Calculated properties

According to PET-OMat-S (machine-learned potential), tetragonal Al4Co2NbTa in P-4m2, no. 115 has a cell volume per atom of 14.7 Å^3/atom.
At the rigid-ion Morse (force field) level, Ba3ZrTi2O9 in Amm2 shows a cell volume per atom of 13.5 Å^3/atom.
At the rVV10 level, trigonal V2TiHf2Se10 in P-3m1, no. 164 shows a cell volume per atom of 23.2 Å^3/atom.
According to PET-MAD-S 1.6 (machine-learned potential), orthorhombic PdSi2 in Pnnm, no. 58 has a cell volume per atom of 15.8 Å^3/atom.
At the PET-MAD-S 1.6 (machine-learned potential) level, triclinic HgAgAu5Pd2 in P1, no. 1 shows a cell volume per atom of 17.5 Å^3/atom.
At the MACE-MPA-0+D3(BJ) (machine-learned potential) level, triclinic InSeCl7 in P1, no. 1 (at 3 gigapascals) shows a cell volume per atom of 24.8 Å^3/atom.
According to HSE06, orthorhombic Hf2FeSi2 in Immm, no. 71 has a cell volume per atom of 15.3 Å^3/atom.
In experiments on C10H3Br2Cl2IN2 (P1) at ambient pressure, the volume is 16.71 Å³/atom (110 K, diffraction). At the SevenNet-0+D3(BJ) (machine-learned potential) level, triclinic C10H3Br2Cl2IN2 in P1, no. 1 (at 1 gigapascals) shows a cell volume per atom of 15.3 Å^3/atom.
Experiment gives Fe3Si (Fm-3m) a volume of 11.34 Å³/atom (diffraction). According to r2SCAN, gupeiite (Fe3Si) has a cell volume per atom of 11.1 Å^3/atom.
At the PBEsol level, A15 CoV3 (+3% [110] uniaxial strain) shows a cell volume per atom of 12.2 Å^3/atom.
At the PBEsol level, monoclinic NbTaO5 in Pm, no. 6 ((001)-plane biaxial strain: +2.4%) shows a cell volume per atom of 14.2 Å^3/atom.
According to PBEsol, orthorhombic Au3Cu2Sb in Cmmm, no. 65 has a cell volume per atom of 16.4 Å^3/atom.
At the r2SCAN level, orthorhombic VTa7 in Pmmm, no. 47 shows a cell volume per atom of 17.5 Å^3/atom.
According to r2SCAN, orthorhombic VNb2TaN4 in Pmm2, no. 25 (at 9 gigapascals) has a cell volume per atom of 10.1 Å^3/atom.
According to r2SCAN, tetragonal NiPt5Co4 in P4/mmm, no. 123 (at 1.5 gigapascals) has a cell volume per atom of 13.2 Å^3/atom.
At the PBEsol level, hexagonal AuAgCs2S2 in P-6m2, no. 187 (ordered P-6m2 structure with 50% unlike-atom pairs) shows a cell volume per atom of 28.1 Å^3/atom.
At the r²SCAN+D3(BJ) level, WSeTe in P-1 (P-1 order) shows a cell volume per atom of 23.9 Å^3/atom.
At the PET-OMAD-S+D3(BJ) (machine-learned potential) level, fcc Ar in Fm-3m, no. 225 shows a cell volume per atom of 38.6 Å^3/atom.
According to r2SCAN, rhombohedral Hg3CdBe3S7 in R3m, no. 160 (+0.5% [0001] uniaxial strain) has a cell volume per atom of 20.6 Å^3/atom.
As measured, unstrained Cu2BaO2 (I41/amd) has a volume of 16.48 Å³/atom (diffraction). According to PBEsol, tetragonal Cu2BaO2 in I41/amd, no. 141 ((001)-plane biaxial strain: +2%) has a cell volume per atom of 16.5 Å^3/atom.
According to PBEsol, Ge7Si2C in R3m has a cell volume per atom of 19.9 Å^3/atom.
According to r2SCAN, tetragonal PbTi2BaO6 in P4/mmm, no. 123 has a cell volume per atom of 12.5 Å^3/atom.
According to r2SCAN, monoclinic Ga2Al2N2PAs in Cm, no. 8 has a cell volume per atom of 15.6 Å^3/atom.
According to EAM (force field), orthorhombic NiPt2Pd3Fe2 in Amm2, no. 38 has a cell volume per atom of 13.5 Å^3/atom.
According to HSE06+D3(BJ), NbMoS4 in R3m has a cell volume per atom of 17.1 Å^3/atom.
At the LDA level, trigonal VTiS2Se2 in P-3m1, no. 164 (remark: doubtful) shows a cell volume per atom of 17.5 Å^3/atom.
According to EAM (force field), Ni3Ag7 in C2/m has a cell volume per atom of 15.6 Å^3/atom.
At the r2SCAN level, monoclinic GeSi13 in Cm, no. 8 shows a cell volume per atom of 20.3 Å^3/atom.
According to GFN1-xTB (tight binding), triclinic Ga2InBP4 in P1, no. 1 (remark: doubtful: this method may have relaxed the cell to another structure than the given one) has a cell volume per atom of 21.1 Å^3/atom.
At the PET-MAD-S 1.6 (machine-learned potential) level, orthorhombic SnAu4GeSb2 in Imma, no. 74 (ordered Imma structure with 62% unlike-atom pairs) (remark: doubtful: it relaxed to a cell whose proportions differ from the given one's by over 8%) shows a cell volume per atom of 22.2 Å^3/atom.
According to PBEsol, La2YSbAs in Pmc21 has a cell volume per atom of 28.2 Å^3/atom.
According to r2SCAN, cubic MnK2I6 in Fm-3m, no. 225 has a cell volume per atom of 39.3 Å^3/atom.